Simulation summary

ordered Si0.5Ge0.5SbSe3 in R-3, ordering with R-3 symmetry, 100% of pairs unlike | r2SCAN+D3(BJ) | me* 0.15 m_0
ordered Hf0.5Ti1.5Si in Fmm2 | PET-OMat-S (machine-learned potential) | lowest ω_opt(Γ) (< 0 if imaginary) 134.6 1/cm
Zr4Ti4CuAg3 in Cm | PET-OMat-S (machine-learned potential) | atomic volume 19.0 A^3/atom
Ba2PrRuO6 in P4/mmm | PBEsol | density of states within about 0.2 eV of the Fermi energy 0.624 states/eV per atom | near-EF spin polarization 13.40 % | highest spin moment of any atom 1.170 μB; vs measured: Ba2PrRuO6 (P21/c): ordered moment 2.2 μB (powder, for Pr, 7 K, neutron diffraction)
Ga5In2P7 in R3m, +4.5% strain applied along the [0001] axis | HSE06 | calculated min. direct gap 1.350 eV
Sn2Mn2Lu in I4/mmm, -4.5% (100) biaxial strain, out-of-plane dimension fixed | r2SCAN (remark: not the ground state) | density of states within about 0.2 eV of the Fermi energy 0.687 states/eV per atom | near-EF spin polarization 0.98 % | highest spin moment of any atom 3.430 μB
C32H22Br2O2 in P-1 | vdW-DF-cx (remark: doubtful) | hole effective mass (harmonic mean over directions) 1.518 m_0
Ni5Fe3Mn2 in P4/mmm | PBEsol+SOC | calculated electronic band gap 0.00 eV
RhMgF6 in P-3 | SevenNet-0 (machine-learned potential) | compression modulus 22 GPa
Ca2Cs2H2Cl3F in C2/m | PBEsol | atomic volume 24.8 A^3/atom
VPbO3 in Pnma, keeping the CaVO3 lattice | HSE06 (remark: doubtful) | density of states within about 0.4 eV of the Fermi energy 0.277 states/eV per atom
Al6Cu2IrPt in P3m1 | MACE-MPA-0 (machine-learned potential) | lowest ω_opt(Γ) (< 0 if imaginary) 64.48 1/cm
CoFeSi in Pnma, at 2.5 GPa | r2SCAN | density of states within about 0.4 eV of the Fermi energy 0.633 states/eV per atom | near-EF spin polarization -44.24 % | highest spin moment of any atom 2.579 μB
ordered In0.75Ga0.25P0.75Sb0.25 in Amm2 | r2SCAN | compression modulus 64 GPa
CuHgInTe3 in Cm | M06-SX | calculated min. direct gap 0.717 eV
InCu2BSe4 in Fmm2 | r2SCAN0 | median photon energy hν for optical transitions 6.174 eV
Mo5Mn4Nb in P4/mmm | PBEsol | C13 175.3 GPa | C33 370.2 GPa | C44 65.85 GPa | highest spin moment of any atom 1.175 μB | polycrystalline Poisson's ratio ν (Hill average) 0.366 | polycrystalline longitudinal sound velocity 5.689 km/s
C12H4Sb2Se2 in P-1 | HSE06+D3(BJ) | calculated electronic band gap 0.00 eV
ordered Hf0.5Zr0.5In0.5Al0.5 in P4mm | PBEsol | atomic volume 19.8 A^3/atom
FeLiNa2H6 in Fm-3m | v2-sregTM | calculated electronic band gap 0.00 eV
C6H16O14 in P-1, at 2 GPa | HSE06+D3 | cell parameter a 6.007 Å | cell parameter along the b axis 6.732 Å | lattice constant c 7.100 Å | theoretical density 2.112 g/cm^3 | average nearest-neighbor distance 1.050 Å | minimum distance from H to its nearest neighbors 0.972 Å
FeCo4Zn2Sn in P4/mmm | HSE06 | magnetic moment 1.11 μ_B/atom
CrAu5 in C2/m, -2% uniaxial strain along [001] | r2SCAN | calculated electronic band gap 0.00 eV
Sr3Ge2O7 in I4/mmm | vdW-DF2 (remark: doubtful: it includes the strain energy of another functional's geometry) | formation enthalpy -2.50 eV/atom
PtCo8 in I4/mmm, keeping the Co8Ni lattice | r2SCAN | compression modulus 264 GPa
ordered GeSe0.5Te0.5 in P2_1/m | rSCAN (remark: doubtful: it includes the strain energy of another functional's geometry) | formation enthalpy -0.08 eV/atom
Al3N2As in Cmc21, +2.25% biaxial strain in the (001) plane, other dimensions held | TM | calculated min. direct gap 2.017 eV
NbTl2CsTe4 in I-42m | PET-OMAD-S (machine-learned potential) | C44 3.78 GPa | polycrystalline Poisson's ratio ν (Hill average) 0.360 | polycrystalline longitudinal sound velocity 1.878 km/s | transverse elastic wave velocity in the polycrystal 0.879 km/s | Debye temperature ΘD from the average sound velocity 87.73 K
Sn3In5AuCu3 in Cm | HSE06 | density of states within about 0.4 eV of the Fermi energy 0.295 states/eV per atom
Mo2CsScO8 in P-3m1 | PBEsol | calculated electronic band gap 3.65 eV
α-MoNiO4 | HSE06 (remark: doubtful) | hole effective mass (harmonic mean over directions) 1.558 m_0
rock salt TaC in Fm-3m | WC | density of states within about 0.2 eV of the Fermi energy 0.317 states/eV per atom | average Fermi velocity 9.435 10⁵ m/s